BEEF-vdW run on GaAlSe3, tin at the gallium position in a sheet, sublattice concentration 1/6 finished: calculated maximum gap around the Fermi energy = 1.192 eV, calculated HOMO-LUMO gap = 0.260 eV
DFT-r2SCAN run on SrSnS2 (space group Pmn2_1, No. 31), neutral missing sulfur atom (next to 5 Sn and 1 Sr), 32-atom supercell finished: calculated maximum gap around the Fermi energy = 0.333 eV, calculated HOMO-LUMO gap = 0.333 eV
DFT-HSE06 run on InGa6As4Sb3 (space group P1, No. 1) finished: calculated maximum gap around the Fermi energy = 0.432 eV, calculated HOMO-LUMO gap = 0.432 eV
r²SCAN0 run on Ca2MnSe3 (space group Cmcm, No. 63) finished: calculated maximum gap around the Fermi energy = 3.605 eV, calculated HOMO-LUMO gap = 3.605 eV, largest local magnetic moment (spin contribution) = 4.451 Bohr magnetons
DFT (LDA) run on HfGe3Si2N8 (space group R3m, No. 160) finished: calculated maximum gap around the Fermi energy = 1.689 eV, calculated HOMO-LUMO gap = 1.689 eV
DFT-HSE06 run on wolframite-type scandium orthoniobate (space group P2/c, No. 13) finished: calculated maximum gap around the Fermi energy = 5.205 eV, calculated HOMO-LUMO gap = 5.205 eV; vs lab value: band gap = 4.8 eV (monoclinic wolframite-type, powder, UV-vis diffuse reflectance)
DFT-HSE06 run on RbMo3S3 (space group P63/m) finished: calculated maximum gap around the Fermi energy = 0.236 eV, calculated HOMO-LUMO gap = 0.236 eV
DD-RSH-CAM run on distrontium stannate (space group P4_2/ncm, No. 138) finished: calculated maximum gap around the Fermi energy = 6.246 eV, calculated HOMO-LUMO gap = 6.246 eV; vs lab value: Sr2SnO4 (Cmce): optical gap = 4.6 eV (roughly, at an unstated temperature, by optical absorption)
HSE06+D3(BJ) run on MgVI4 (space group R-3m, No. 166), barium at the magnesium position, sublattice concentration 1/4 finished: calculated maximum gap around the Fermi energy = 3.695 eV, calculated HOMO-LUMO gap = 3.695 eV, total spin magnetic moment of the cell = 12 Bohr magnetons, largest local magnetic moment (spin contribution) = 2.858 Bohr magnetons
DFT-HSE06 run on Ruddlesden–Popper Sr3Ti2O7 (space group I4/mmm, No. 139) finished: calculated maximum gap around the Fermi energy = 3.435 eV, calculated HOMO-LUMO gap = 3.435 eV; vs lab value: band gap = 3.2 eV (layered perovskite)
r²SCAN+rVV10 run on Li2NbVSe4 (space group P-6m2, No. 187) finished: calculated maximum gap around the Fermi energy = 0.273 eV, calculated HOMO-LUMO gap = 0.273 eV
DFT-HSE06 run on RbSnCl2I (space group P-1), neutral Cl vacancy, 30-atom cell finished: calculated maximum gap around the Fermi energy = 1.301 eV, calculated HOMO-LUMO gap = 1.173 eV, total spin magnetic moment of the cell = 1 Bohr magnetons, largest local magnetic moment (spin contribution) = 0.193 Bohr magnetons